| crystal | symmetry | case | theory | result | lab value |
|---|---|---|---|---|---|
| ScIn2Cu3O6(010) surface | C2/m | 9.8 Å thick layer | r²SCAN | valence band maximum below the vacuum level 4.4 eV | - |
| ordered GaSb0.75As0.25 | P-43m | - | PET-OMat-S (machine-learned potential) | GH 30.01 GPa; modulus of elasticity (Hill average) 74.23 GPa; formation energy referenced to the F-43m phases of GaSb and GaAs 17.49 meV per atom; Poisson's ratio νH in the Hill approximation 0.237; empirically predicted hardness HV 4.531 GPa; longitudinal wave speed cL in a polycrystal 4.070 km s⁻¹ | - |
| HfSSe | P2_1/m | nanosheet, 2-layer-thick film | rSCAN | calculated direct gap Eg,dir 1.168 eV | - |
| Mg3Sn | P63/mmc | - | PET-OMat-S (machine-learned potential) | GH 14.18 GPa; modulus of elasticity (Hill average) 38.19 GPa; elastic stiffness c11 64.14 GPa; elastic stiffness c12 34.55 GPa; elastic stiffness c13 27.63 GPa; elastic stiffness c33 66.38 GPa | - |
| CrFeSb2(10-10) surface | P-3m1 | 6.8 Å thick layer | PET-OMat-S (machine-learned potential) | surface energy σ 1.0 J/m² | - |
| WSSe | P-3m1 | sheet, 1 layer | vdW-DF-cx | calculated direct gap Eg,dir 1.817 eV | WSSe (alloy, P63/mmc): optical gap 1.77 eV (1 layer, micro-photoluminescence peak) |
| Sc4YN5(100) surface | C2/m | 18.8 Å thick layer | r²SCAN | mean nearest-neighbour (NN) spacing 2.168 Å; film thickness (nucleus to nucleus) 17.25 Å; minimum interatomic distance 2.008 Å | - |
| CaMnZn2 | P4/nmm | - | PBEsol | lattice parameter a 4.049 Å; lattice parameter c 9.606 Å; density ρ 4.761 g/cm3; mean nearest-neighbour (NN) spacing 2.725 Å; minimum interatomic distance 2.506 Å | - |
| cubic rubidium borohydride(001) surface | F-43m | 10.4 Å thick layer | PBE | valence band maximum below the vacuum level 6.5 eV | - |
| B2NP(11-20) surface | R3m | 7.2 Å thick layer | HSE06 | calculated E_gap 1.0 eV | - |
| BaMg2Bi2 | P-3m1 | Te substituting for Bi, 1 in 12 | PET-OMAD-S (machine-learned potential) | substitutional energy -1.0 eV | - |
| ordered In0.5Ga0.5Sb(11-20) surface | P3m1 | 8.9 Å thick layer | PBE+D3(BJ) | electron affinity (EA) 3.6 eV | - |